Si2ON2 (Cmc21); BEEF-vdW; lattice constant a 8.939 Å; lattice constant b 5.517 Å; lattice constant c 4.883 Å; vs experiment: a = 8.891, b = 5.478, c = 4.83 Å (diffraction, on the paper's own axes)
CsCl-type LuPd (Pm-3m); PBE; net moment 0.00 μB/atom